Simulation summary

Q: What does hybrid DFT (HSE06) give for hexagonal Al3AsSb2 (P6_3mc, no. 186)?
A: The average volume per atom is 27.1 Å³/atom.

Task: estimate the DFT (r2SCAN) result for hexagonal Sc2CS (P6_3/mmc, no. 194).
Answer: average volume per atom 15.3 Å³/atom

Q: What does rev-vdW-DF2 give for monoclinic Mo2SSe3 (Pm, no. 6)?
A: The average volume per atom is 20.3 Å³/atom.

Q: What does Stillinger-Weber (force field) give for Zn2TeS (P-4m2)?
A: The average volume per atom is 24.2 Å³/atom.

Task: estimate the PET-OMat-S (machine-learned potential) result for orthorhombic CdZn2STe2 (C222, no. 21).
Answer: average volume per atom 25.3 Å³/atom

Q: What does SevenNet-0 (machine-learned potential) give for tetragonal U2Pt2Sn (P4/mbm, no. 127)?
A: The average volume per atom is 22.3 Å³/atom.

Q: What does PET-OMat-S+D3(BJ) (machine-learned potential) give for monoclinic In2PSb (C2, no. 5)?
A: The average volume per atom is 29.9 Å³/atom.

Q: What does hybrid DFT (HSE06) give for monoclinic Cu2CdGeSTe3 (Cm, no. 8)?
A: The average volume per atom is 26.5 Å³/atom.

Q: What does SevenNet-0 (machine-learned potential) give for orthorhombic Co6CuAg (Pmm2, no. 25)?
A: The average volume per atom is 11.9 Å³/atom.

Q: What does MACE-MPA-0 (machine-learned potential) give for tetragonal AlIn2GaN4 (I-4, no. 82)?
A: The average volume per atom is 13.3 Å³/atom.

Task: estimate the DFT (r2SCAN) result for tetragonal ErTiGe (P4/nmm, no. 129).
Answer: average volume per atom 21.1 Å³/atom
When ErTiGe (P4/nmm) is measured, the volume is 20.22 Å³/atom (diffraction).

Q: What does DFT (r2SCAN) give for orthorhombic Zn2BiSbN4 (Pmn2_1, no. 31)?
A: The average volume per atom is 14.6 Å³/atom.